Simulation summary

AgInTe2 (I-42d), (110) surface, 4.5 Å film | DFT-LDA | γ_surf 0.35 J m⁻²
niccolite (NiAs), (11-20) facet, 7.3 Å film | DFT (PBE) | γ_surf 0.89 J m⁻²
(10-10) C14 Laves phase HfCr2 surface, 8.6 Å film | MACE-MPA-0 (machine-learned potential) | γ_surf 2.23 J m⁻²
Ge3Si3N8 (#174), In(Ge) center, 1 in 6 | SevenNet-0 (machine-learned potential) | substitutional energy 2.68 eV
GeSiO4 (#47) | rigid-ion Morse (force field) | VRH shear modulus G 153.5 GPa | Young's modulus E in the Hill approximation 391.9 GPa
Ta3N5 (#63) | DFT (PBE) | unit cell dimension a 3.906 Å | b-axis lattice constant 10.31 Å | length of lattice vector c 10.35 Å | D_calc 9.769 g/cm3 | average nearest-neighbour interatomic distance 2.008 Å | minimum interatomic distance 1.961 Å [lab value: a = 3.893, b = 10.264, c = 10.264 Å (diffraction, on the paper's own axes), density 9.85 g/cm³]
ScCl3 (#148), atomically thin sheet, 4 layers | PBE+D3(BJ) | electron affinity (EA) 4.33 eV
(0 0 1) HfSiO4 surface (#14), 10.0 Å film | rSCAN (remark: doubtful: it includes the strain energy of another functional's geometry) | γ_surf 1.21 J m⁻²
W3Mo (Cmmm), (010) surface, 4.4 Å film | r2SCAN meta-GGA (remark: doubtful: it includes the strain energy of another functional's geometry) | γ_surf 3.24 J m⁻²
(1 0 0) MnP surface (#62), 10.3 Å film | DFT (PBEsol) | magnetic moment per atom 0.76 μB/atom
W2Mo2Se5Te3 (#8), W(i)^0 center, 24-atom cell, from the pure elements | rev-vdW-DF2 | defect formation energy 4.57 eV
LaCuOTe (#129) | DFT (PBE) | V/N 20.7 Å³ per atom
Sn2GeSi (#156), In(Ge) center (site 2 of 2), 1 in 8 | DFT (PBE) (remark: doubtful: it includes the strain energy of another functional's geometry) | substitutional energy 0.40 eV
(1 0 0) columbite TiO2 surface, 4.5 Å film | DFT-LDA | γ_surf 1.52 J m⁻² [lab value: TiO2 (rutile, P42/mnm): mean surface energy 2.2 J/m² (anhydrous surface)]
GeBiSbSe4 (#160), atomically thin sheet, 2 layers | rev-vdW-DF2 | average nearest-neighbour interatomic distance 2.812 Å | separation of the outermost nuclei along the surface normal 23.73 Å | average layer spacing d_avg 13.18 Å
Heusler TiAlRu2 (Fm-3m), (110) surface, 6.4 Å film | DFT (PBEsol) | density of electronic states g(E) within roughly 0.2 eV on either side of the Fermi level 0.661 states/eV per atom
Li2Fe2CS (#99), As(C) center, 1 in 4 | DFT (PBEsol) | substitutional energy -1.42 eV
SnGeCSi9 (#8), Co(Si) center (site 6 of 9), 11.1% Co | DFT (PBEsol) | doped-site bond distance d_avg, averaged over the 4 nearest neighbours 2.288 Å | relative variation of the volume per atom -14.19 %
(11-20) CrN surface (#187), 8.0 Å film | DFT (PBE) | density of electronic states g(E) within roughly 0.2 eV on either side of the Fermi level 0.692 states/eV per atom | spin polarization P close to the Fermi level 6.88 % | maximum site-projected spin moment 1.731 μ_B
Mo2Se3Te (#8), atomically thin sheet, 1 layer | DFT-LDA | cleaving energy 0.24 J m⁻²
In2SeS (#156), atomically thin sheet, 1 layer | PBE+D3(BJ) | conduction-band effective mass 0.22 mₑ
(1 1 1) L12 MnPt3 surface, 8.9 Å film | DFT (PBE) (remark: doubtful) | density of electronic states g(E) within roughly 0.2 eV on either side of the Fermi level 0.959 states/eV per atom | spin polarization P close to the Fermi level 1.60 %
W2Mo2SeS7 (#8), V(S)^0 center (site 4 of 7), 24-atom cell | HSE06 hybrid DFT | calculated largest eigenvalue gap in the neighborhood of the Fermi level 1.060 eV | calculated gap between the highest occupied and lowest unoccupied levels 1.060 eV
spinel CdCr2Se4 (#227) | PBE+U | maximum site-projected spin moment 3.232 μ_B